1. Bi1 Hg1 O1 Te1 (space group C2, No. 5): r2SCAN meta-GGA theoretical band gap 0.21 eV
2. Co2HfSi2 (space group I4/mmm), -2% biaxial strain in the (110) plane: PET-OMat-S (machine-learned potential) (remark: without LO-TO splitting) highest zone-center phonon frequency 545 cm⁻¹
3. Cu2 O4 Si1 (space group I-42d, No. 122): optB88-vdW+U net magnetic moment 0.29 μB per atom
4. Bi2 Hf1 O6 Pb1 (space group R3, No. 146): MACE-MPA-0 (machine-learned potential) lowest optical phonon at the zone centre (negative if imaginary) 59.41 cm⁻¹
5. Al1 Ge1 Mo1 (space group P3<sub>2</sub>12, No. 153), at the lattice parameters of MoSiGe: DFT (PBEsol) density of states within about 0.2 eV of the Fermi level 0.579 states/eV per atom
6. B1 Y2 (space group R-3m, No. 166): SOGGA density of states within about 0.2 eV of the Fermi level 1.634 states/eV per atom, mean Fermi velocity 1.942 10⁵ m/s
7. Ba1 F6 Si1 (space group R-3m, No. 166), +3% strain along [0001], no Poisson relaxation: HSE06+BSE binding energy of the lowest direct exciton 1.633 eV, refractive index at 589 nm with excitons 1.509
8. wolframite-type NiWO<sub>4</sub>, biaxially strained by -3% in the (100) plane: HSE06 hybrid DFT (remark: not the ground state) lattice constant a 4.758 Å, lattice constant b 5.502 Å, lattice constant c 4.755 Å, density 8.178 g/cm³, mean distance to the nearest neighbour 1.859 Å, shortest distance from W to its first shell of neighbours 1.786 Å [experimental value: NiWO4 (P2/c): a = 4.599, b = 5.661, c = 4.907 Å (powder, on the paper's own axes)]
9. Al3AsSb2 (space group P63mc): vdW-DF3-opt1 (remark: doubtful: the gap is so narrow that the bands may be inverted) mean electron effective mass 0.09 electron masses
10. CaLaAu4 (space group Imm2): PET-OMat-S (machine-learned potential) shear modulus (Hill average) 11.36 GPa, Young's modulus (Hill average) 32.27 GPa, Poisson's ratio (Hill average) 0.420, longitudinal speed of sound in a polycrystal 2.701 km/s, transverse speed of sound in a polycrystal 1.002 km/s, elastic Debye temperature 118.0 K
11. Rh5 Ti1 (space group Cmmm, No. 65): HSE06 hybrid DFT lowest optical phonon at the zone centre (negative if imaginary) 132.3 cm⁻¹
12. Cs1 F3 Ge1 (space group R3c, No. 161): DFT (PBEsol) hole mass (harmonic mean over directions) 1.276 m_e, shear modulus (Hill average) 4.12 GPa, Young's modulus (Hill average) 10.95 GPa, elastic constant C11 15.87 GPa, elastic constant C12 9.22 GPa
13. Ga1 N2 Ti7 (space group Fm-3m, No. 225): SevenNet-0 (machine-learned potential) lowest optical phonon at the zone centre (negative if imaginary) 54.40 cm⁻¹
14. Ga1 Ni6 Ta1 (space group P4/mmm, No. 123): HISS+SOC theoretical band gap 0.00 eV
15. Mo3 Ta2 (space group I4/mmm, No. 139): r2SCAN meta-GGA resistivity at 300 K 5.7 μΩ cm [experimental value: Mo0.6Ta0.4 (alloy, Im-3m): resistivity 21.2 μΩ cm (273 K, dc four-probe)]
16. I1 Li6 O5 P1 (space group F-43m, No. 216), at the lattice parameters of Li<sub>6</sub>PO<sub>5</sub>Br: DSH theoretical smallest direct gap 8.857 eV
17. Mg3ZnO4 (space group Pm): r²SCAN+D3(BJ)-ATM static dielectric constant 6.3
18. As2 K1 Ta1 (space group I-42d, No. 122), biaxially strained by +1.6% in the (001) plane: HSE06 hybrid DFT volume 34.4 Å³ per atom
19. ThCr2Si2-type BaRh<sub>2</sub>As<sub>2</sub>: HSE06 hybrid DFT formation energy -1.01 eV per atom
20. Nb2B3 (space group Imm2): AM05 formation energy -0.61 eV per atom
21. Mg1 Te2 Zn1 (space group I-42d, No. 122), biaxially strained by -0.5% in the (110) plane: SG4 theoretical band gap 1.81 eV
22. ZrVAs (space group I4/mmm): MGGAC density of states within about 0.2 eV of the Fermi level 0.562 states/eV per atom
23. RbScIn2Cl6 (space group R3): DFT (PBEsol) elastic Debye temperature 97.87 K
24. Ag1 As2 Ba2 Cu1 (space group P-6m2, No. 187): rev-vdW-DF2 formation energy -0.78 eV per atom